DFT results

[PET-OMat-S (machine-learned potential)] WC-type molybdenum phosphide (remark: without LO-TO splitting): highest zone-center phonon = 403 cm-1 [measured: highest zone-centre phonon 409 cm⁻¹ (single crystal, Raman at room temperature)]
[PBEsol] SrSnPbTe3 in Imm2, orthorhombic (remark: doubtful): mean electronic relative permittivity = 18.99, long-wavelength refractive index (mean over directions) = 4.358